| Compound | Space group | System | Theory | Remark | Result | experiment |
|---|---|---|---|---|---|---|
| trigonal Ge9Pb3Sn4 | P3m1 | - | PBEsol | - | DOS within ~0.4 eV of EF 0.236 states/eV per atom | - |
| orthorhombic CCu3Se | Pmmm | - | PBE | - | DOS within ~0.2 eV of EF 0.758 states/eV per atom | - |
| cubic HfKLaO6Ti | F-43m | at 6 GPa | PBEsol | - | average volume per atom 12.3 Å³/atom | - |
| Rb5PCl2 | P4/mmm | - | PBEsol | - | ΔHf -0.97 eV per atom | - |
| fcc Ni | - | - | r2SCAN | - | Debye characteristic temperature from elastic data 509.7 K | Debye temperature = 450 K (face-centered cubic, calorimetric, low-temperature specific heat) |
| tetragonal F2Na4Se2Sr | P4/mmm | keeping the Na4SrTe2F2 lattice | PBE+D2 | - | calculated minimum direct band gap 1.515 eV | - |
| rhombohedral CoNiSb2Si2 | R3m | keeping the CoNiSi2As2 lattice | LDA | - | DOS within ~0.2 eV of EF 0.391 states/eV per atom | - |
| tetragonal Hg3SSe2 | I-4m2 | - | SevenNet-0 (machine-learned potential) | - | ΔHf -0.18 eV per atom | - |
| GaAlP2 | Cm | - | LDA | - | ΔHf -0.50 eV per atom | - |
| BiBrS | - | two-dimensional (2D) nanosheet | PBEsol | - | me* 0.14 m_e | - |
| rutile NbO2 | P42/mnm | - | MACE-MPA-0 (machine-learned potential) | - | structural energy difference relative to the C2/m form -12.89 meV/atom | - |
| cassiterite (O2Sn) | - | biaxially strained by +1% in the (110) plane | PBEsol | - | calculated energy band gap 0.81 eV | unstrained O2Sn (rutile, P42/mnm): band gap = 3.5 eV |
| Pb2TiRuO6 | I4/m | +0.8% uniaxial strain along [001] | PBEsol | - | net spin moment 0.20 Bohr magnetons per atom | - |
| tetragonal Ca2Cl2O2Zn | I4/mmm | at 15 GPa | PBEsol | without LO-TO splitting | highest Γ-point phonon frequency 724 1/cm | - |
| alpha-Bi2O5Se | - | under uniaxial strain of +1% in the [001] direction | PBE+D3(BJ) | - | harmonic mean of the directional hole effective masses 1.700 m_e; total energy per atom referenced to zero strain 0.392 meV/atom; uniaxial stress (tension positive) 0.925 GPa | - |
| orthorhombic Cd3SeTe2 | Imm2 | biaxially strained by +0.75% in the (010) plane | WC | - | harmonic mean of the directional hole effective masses 0.144 m_e; total energy per atom referenced to zero strain 0.778 meV/atom; mean in-plane stress σ∥ (positive = tensile) 0.507 GPa | - |